{"formula": "Sr₂AgO₂Br", "sg": "R-3m", "case": "(11-20) surface plane, 8.0 Å thick", "xc": "PBEsol", "surface energy [J/m²]": 0.63}
{"formula": "MgAgF₄", "sg": "P2₁/c", "case": "Vac_{Mg}⁰, supercell of 24 atoms", "xc": "r2SCAN", "mean outward shift of the defect site's first shell of neighbours [Å]": 0.222, "largest shift of a host atom [Å]": 0.710}
{"formula": "Y₃Zn₂Al₇", "sg": "R-3m", "case": "Zn_{Al}⁰ (6-fold site), supercell of 48 atoms", "xc": "r2SCAN", "mean outward shift of the defect site's first shell of neighbours [Å]": -0.040, "largest shift of a host atom [Å]": 0.042}
{"formula": "Heusler NbCo₂Al", "sg": "Fm-3m", "case": "Cu_{Co}, 12.5% Cu substitution", "xc": "PBEsol", "density of states within about 0.4 eV of the Fermi level [states/eV per atom]": 0.543, "spin polarisation near the Fermi level [%]": 0.07, "net spin moment of the cell [μB]": 6.539, "largest spin moment on one atom [μB]": 1.119}
{"formula": "V2WB6", "sg": "P6/mmm", "case": "neutral W-on-V antisite, 27-atom cell, from the pure elements", "xc": "SCAN", "remark": "doubtful: it includes the strain energy of another functional's geometry", "formation energy [eV]": 2.32}
{"formula": "Ni5InTe", "sg": "P4/mmm", "case": "neutral H interstitial, 28-atom cell, from the pure elements", "xc": "PET-OMAD-S (machine-learned potential)", "formation energy [eV]": -0.20}
{"formula": "MgSc₃In₂", "sg": "P-3m1", "case": "(10-10) surface plane, 8.6 Å thick", "xc": "r2SCAN", "mean distance to the nearest neighbour [Å]": 3.009, "distance between the film's outermost nuclei [Å]": 7.201, "shortest distance between two atoms [Å]": 2.945}
{"formula": "Cr₅Al", "sg": "Cmmm", "case": "(100) surface plane, 8.2 Å thick", "xc": "N12", "remark": "doubtful", "magnetic moment [μB per atom]": 0.28}
{"formula": "δ-Pd₂Al₃", "sg": "P-3m1", "case": "Fe_{Al} (11-fold site), 1 in every 18 substituted", "xc": "PBEsol", "density of states within about 0.4 eV of the Fermi level [states/eV per atom]": 0.346, "spin polarisation near the Fermi level [%]": -20.33, "net spin moment of the cell [μB]": 3.361, "largest spin moment on one atom [μB]": 3.046}
{"formula": "Hf3Pd4Bi2Sb2", "sg": "Fmm2", "case": "Ta substituting for Hf (site 2 of 2), 1 in 9", "xc": "r2SCAN", "substitution energy [eV]": 2.36}
{"formula": "Ni₃In", "sg": "I4/mmm", "xc": "PBEsol", "elastic constant C33 [GPa]": 209.6, "elastic constant C44 [GPa]": 93.11, "Poisson's ratio (Hill average)": 0.352, "longitudinal speed of sound in a polycrystal [km/s]": 5.152, "transverse speed of sound in a polycrystal [km/s]": 2.464, "elastic Debye temperature [K]": 355.8, "observed": "Ni3In (P63/mmc): Debye temperature = 297 K (single crystal, calorimetric, low-temperature specific heat)"}
{"formula": "SnSb₂Te₄", "sg": "R-3m", "case": "Hf_{Sn}, 1 in every 4 substituted", "xc": "vdW-DF3-opt1", "remark": "doubtful: it includes the strain energy of another functional's geometry", "substitution energy [eV]": -0.13}
{"formula": "RhAs", "sg": "Pnma", "xc": "r2SCAN", "density of states within about 0.2 eV of the Fermi level [states/eV per atom]": 0.439}
{"formula": "CdHg₃ZnS₅", "sg": "Cm", "case": "Hᵢ⁰, supercell size: 30 atoms, reference: pure elements", "xc": "PET-OMat-S+D3(BJ) (machine-learned potential)", "formation energy [eV]": 0.61}
{"formula": "VIr₂Al₈", "sg": "Immm", "xc": "PBEsol", "volume [Å³ per atom]": 14.9}
{"formula": "BaO", "sg": "P4₂/mnm", "case": "Y_{Ba}, 1 in every 16 substituted", "xc": "DD-RSH-CAM", "calculated widest gap near the Fermi level [eV]": 3.121, "largest spin moment on one atom [μB]": 0.018, "observed": "undoped BaO (NaCl structure, Fm-3m): band gap = 3.98 eV (2 K, direct, at X)"}
{"formula": "V₅Al₃", "sg": "I-4m2", "case": "(100) surface plane, 9.2 Å thick", "xc": "HSEsol", "remark": "doubtful: it includes the strain energy of another functional's geometry", "surface energy [J/m²]": 2.66}
{"formula": "ScNiAlO4", "sg": "Imma", "case": "neutral Ni vacancy, 28-atom cell", "xc": "LDA", "remark": "not the ground state", "calculated gap between filled and empty levels [eV]": 0.000}
{"formula": "In₆P₂As₃Sb", "sg": "C2", "case": "In_{As}⁰ (site 3 of 3), supercell size: 36 atoms, reference: pure elements", "xc": "r2SCAN+SOC", "remark": "doubtful: it includes the strain energy of another functional's geometry", "formation energy [eV]": 2.13}
{"formula": "La₂Ir₂Ni", "sg": "Immm", "xc": "MACE-MPA-0 (machine-learned potential)", "shear modulus (Hill average) [GPa]": 18.23, "Young's modulus (Hill average) [GPa]": 51.72, "Poisson's ratio (Hill average)": 0.418, "longitudinal speed of sound in a polycrystal [km/s]": 3.400, "transverse speed of sound in a polycrystal [km/s]": 1.273, "elastic Debye temperature [K]": 155.2}
{"formula": "CaZn₂Sb₂", "sg": "Amm2", "case": "Si_{Sb} (8-fold site), 1 in every 12 substituted", "xc": "PBEsol", "density of states within about 0.4 eV of the Fermi level [states/eV per atom]": 0.204}
{"formula": "CaPd₁₂Sn₃", "sg": "P4/mmm", "xc": "PBEsol", "elastic constant C33 [GPa]": 203.3, "elastic constant C44 [GPa]": 77.82, "Poisson's ratio (Hill average)": 0.343}
{"formula": "Cs2KRbTe6", "sg": "Cm", "xc": "HSE06", "mean distance from Rb to its 8 nearest neighbours [Å]": 3.856, "mean distance from K to its 8 nearest neighbours [Å]": 3.840}
{"formula": "SrCa₃Ge₂", "sg": "Pmc2₁", "xc": "PET-OMat-S+D3(BJ) (machine-learned potential)", "shear modulus (Hill average) [GPa]": 22.59, "Young's modulus (Hill average) [GPa]": 56.17, "Poisson's ratio (Hill average)": 0.243, "longitudinal speed of sound in a polycrystal [km/s]": 4.390, "transverse speed of sound in a polycrystal [km/s]": 2.557, "elastic Debye temperature [K]": 277.2}
{"formula": "Cu₂ZrSSeTe", "sg": "C2/m", "xc": "PBEsol", "bulk modulus [GPa]": 45}
{"formula": "CeCr₂CSi₂", "sg": "P4/mmm", "case": "Vac_{Cr}⁰, supercell of 24 atoms", "xc": "v2-sregTM", "density of states within about 0.4 eV of the Fermi level [states/eV per atom]": 0.960}
{"formula": "GdPdTl", "sg": "P-62m", "xc": "r2SCAN", "magnetic moment [μB per atom]": 2.49}
{"formula": "YMn2Si2", "sg": "I4/mmm", "case": "(100) surface, 5.8 Å film", "xc": "optB86b-vdW", "magnetic moment [μB per atom]": 0.77}
{"formula": "Ti₃Ru₂Sn₃", "sg": "P-62m", "case": "Ru_{Ti}⁰, supercell of 24 atoms", "xc": "PBEsol", "density of states within about 0.4 eV of the Fermi level [states/eV per atom]": 0.651}
{"formula": "U₂Pt₂In", "sg": "P4/mbm", "case": "(100) surface plane, 11.5 Å thick", "xc": "PBEsol+D3(BJ)-ATM", "remark": "not the ground state", "surface energy [J/m²]": 2.48}
{"formula": "ZrW₂MoSe₇S", "sg": "Pm", "xc": "rev-vdW-DF2", "volume [Å³ per atom]": 21.2}
{"formula": "Sc₆PtSn₂", "sg": "P31m", "case": "Ptᵢ⁰, supercell size: 27 atoms, reference: pure elements", "xc": "PBEsol", "formation energy [eV]": -0.44}